DFT results

compound & space group & case & measured & method & remark & formation energy from the elements [eV atom⁻¹] \\
\hline
Ba5Si3 & I4/mcm & - & Ba5Si3 (P4/ncc): formation enthalpy = -339 kJ/mol (give or take 0.054, by Knudsen effusion) & MACE-MPA-0 (machine-learned potential) & - & -0.3 \\
BeN2Re & P63/mmc & - & - & WC & doubtful: it includes the strain energy of another functional's geometry & -0.2 \\
BiLiO6Zr2 & P4/mmm & - & - & SevenNet-0 (machine-learned potential) & - & -2.4 \\
AlB4N5 & R3m & - & - & PBE & doubtful: it includes the strain energy of another functional's geometry & -1.0 \\
LaFe4Si2 & Pnnm & - & - & PBE & - & -0.4 \\
O6Si2W & C222 & - & - & PBEsol & - & -2.3 \\
SnSiGe2O8 & C2/c & - & - & r²SCAN & - & -2.1 \\
AsCr2Mn & I-4 & - & - & PBE & - & 0.0 \\
tetragonal thallium indium diselenide & - & - & - & r²SCAN & - & -0.7 \\
Ag2GeH8Zn & P3m1 & - & - & MS2 & doubtful: it includes the strain energy of another functional's geometry & 0.4 \\
Nb2O8TaV & P2/m & - & - & BLYP & doubtful: it includes the strain energy of another functional's geometry & -2.7 \\
GaTe & P63mc & - & GaTe (C2/m): formation enthalpy = -78 kJ/mol (298 K, calorimetry) & PBE+D3 & - & -0.4 \\
TaReSe4 & P-6m2 & - & - & PBE+D3(BJ) & - & -0.5 \\
NiSi4Zr & P2/c & - & - & PBEsol & - & -0.4 \\
cadmium metastannate & C2/m & - & - & LDA & - & -1.7 \\
N5Sb3 & Cmcm & - & - & SevenNet-l3i5 (machine-learned potential) & - & 0.6 \\
MoS4Sn & P-6m2 & - & - & r²SCAN+rVV10 & - & -0.6 \\
SSe3Zn4 & Cm & 46% unlike-species pairs, Cm ordering & - & r²SCAN & - & -0.9 \\
IrO4Ta & P21/c & - & - & PBE & doubtful: it includes the strain energy of another functional's geometry & -1.7 \\
InN3Sc2 & C2/m & - & - & PBE & - & -1.1 \\
Cd3S2Te & P3m1 & - & - & PBE & - & -0.5 \\
PdCdInZn & P4mm & - & - & MACE-MPA-0 (machine-learned potential) & - & -0.2 \\
Al4HgMnSe8 & F-43m & - & - & PBEsol & not the ground state & -0.7 \\
S2Sn3 & P21/m & - & - & RPBE & doubtful: it includes the strain energy of another functional's geometry & -0.1 \\